Computed values

## InGaAs2 (space group P3m1), +2.4% biaxial strain in the (10-10) plane
r2SCAN results
total energy per atom referenced to zero strain: 10.90 meV/atom
avg. in-plane stress (+ = tension): 2.823 GPa

## delafossite PtCoO2, +1.5% uniaxial strain along [0001]
WC results
computed electronic band gap: 0.00 eV
expt.: unstrained PtCoO2 (delafossite 3R, R-3m): band gap 0 eV (metallic, no gap)

## HfTaC2 (space group R-3m), -3% biaxial strain in the (10-10) plane
PET-OMat-S (machine-learned potential) results
V/N: 11.3 A^3/atom

## HfNbCGe (space group P-3m1)
PBEsol+DMFT results
largest long-lived d-shell local moment in the paramagnetic state: 0.074 μ_B
maximum equal-time d-shell moment: 1.692 μ_B
mass enhancement m*/m: 1.035